r²SCAN predicts that rock-salt magnesium sulfide (#225) has a hydrogenic donor ionization energy E_D of 30.3 meV, an a_B* of a hydrogen-like donor of 16.5 Å and an effective static dielectric constant seen by a point charge of 14.3.
GGA-PBEsol gives a neutral N vacancy in antiperovskite Cr3GaN (Pm-3m) a change in total cell magnetization due to one vacancy of 0.00 Bohr magnetons.
r²SCAN predicts that CaCuIn2 (Cmcm) has an atomic volume of 22 Å³/atom. In experiments on CaCuIn2 (Cmcm), the volume is 22.09 Å³/atom (diffraction).
HSE predicts that Gd₄CaO₇ (#2) (remark: the magnetic order is undecided) has a site magnetic moment (max.) of 6.88 Bohr magnetons, a μ_0M of 0.23 T and a lowest energy among non-FM spin configurations, referenced to FM of -2 meV per magnetic atom.
r2SCAN0 gives Mg₃₁CuO₃₂ (#123) an E_f of -2.9 eV atom⁻¹.
HSE predicts that SnKSb (#186) has a computed E_g of 0.8 eV. Experimentally, it has a band gap of 0.54 eV (powder, diffuse reflectance).
r²SCAN predicts that GaNbGe (101) (#43) has a surface energy σ of 1.7 J m⁻².
HSE06+D3 gives InCdPS (#160) an E_f of -0.5 eV atom⁻¹.
r2SCAN+rVV10 gives BiIn₂S (#141) an E_f of -0.3 eV atom⁻¹.
r2SCAN+rVV10 gives AlCuTeS (110) (#24) an E_vac − E_VBM (semilocal DFT) of 5.29 eV and a χ (semilocal DFT) of 4.14 eV.
r²SCAN predicts that Tl₂Ca₃Ge₃ (001) (#62) (another cut) has a surface energy σ of 0.7 J m⁻².
r²SCAN predicts that PtSi₇O₁₆ (#5) has an atomic volume of 15 Å³/atom.
r²SCAN predicts that PtNd₂Na₂O₆ (#5) has a ρ_calc of 7.28 g cm⁻³ and a signed distance to the hull of all other phases (positive above) of 12 meV/atom.
vdW-DF3-opt2 gives BeCd₄Te₅ (#82) an atomic volume of 32 Å³/atom.
r2SCAN+U gives NiMgLa₂O₆ (#148) a net magnetic moment μ of 0.0 Bohr magnetons per atom.
r²SCAN gives the (201) surface of Mg16Sn8Ge8BiP31 (P1) a surface energy σ of 0.8 J m⁻².
r²SCAN predicts that PbGe₃Se₄ (#6) has a net magnetic moment μ of 0.0 Bohr magnetons per atom.
r²SCAN predicts that Sn₈Cd₄Be₃FeP₁₆ (#82) has an E_f of -0.2 eV atom⁻¹.
r2SCAN+rVV10 predicts that K2NiF4-type ZrBa₂S₄ (001) has an ionization potential (IP) of 4.8 eV.
r²SCAN gives the (20-1) surface of Hf3NiGe3 (C2/m) (no spin) a work function Φ of 4.5 eV.
HSE predicts that Rh₂CaO₄ (#62) has a computed E_g of 2.8 eV.
HSE gives Sr2WO5 (Pnma) a computed E_g of 4.4 eV. In the lab, Sr2WO5 (Pna21) shows a band gap of 4.0 eV (powder, UV-vis diffuse reflectance).
r²SCAN predicts that ordered In₀.₅Ga₁.₅O₃ (#2) has an energy to create one oxygen vacancy on a crystal facet of 4.16 eV.
HSEsol gives MnHg₃Ag₈Ge₄O₁₆ (#44) a net magnetic moment μ of 0.2 Bohr magnetons per atom.